{"formula": "BaMg2Te3", "sg": "Pmn21", "xc": "DFT (r2SCAN)", "V/N [Å^3/atom]": 37}
{"formula": "NiO(OH)", "sg": "Cm", "xc": "r2SCAN+rVV10", "V/N [Å^3/atom]": 8}
{"formula": "Sc2Ge", "sg": "I4/mmm", "xc": "DFT (r2SCAN)", "V/N [Å^3/atom]": 23}
{"formula": "GaSe", "sg": "I-4", "xc": "vdW-DF-cx", "V/N [Å^3/atom]": 23, "measured": "GaSe (P63/mmc): volume 24.24 Å³/atom (diffraction)"}
{"formula": "In2HfGeTe6", "sg": "P-62m", "xc": "r2SCAN+rVV10", "V/N [Å^3/atom]": 33}
{"formula": "In2RuMoSe6", "sg": "R-3m", "xc": "r2SCAN+rVV10", "V/N [Å^3/atom]": 23}
{"formula": "Sr5P2O2", "sg": "Pbcm", "xc": "DFT (r2SCAN)", "V/N [Å^3/atom]": 25}
{"formula": "MoSbO4", "sg": "P-421m", "xc": "r2SCAN+U", "V/N [Å^3/atom]": 12}
{"formula": "RhInSb2", "sg": "P63/mmc", "xc": "r2SCAN+rVV10", "V/N [Å^3/atom]": 24}
{"formula": "Sr2ZrSe4", "sg": "Pbam", "xc": "r2SCAN+rVV10", "V/N [Å^3/atom]": 28}
{"formula": "Ca5MgFe4(CO2)2(CO3)12", "sg": "P-1", "xc": "DFT (r2SCAN)", "V/N [Å^3/atom]": 12}
{"formula": "ScGaO2", "sg": "P21/c", "xc": "DFT (r2SCAN)", "V/N [Å^3/atom]": 14}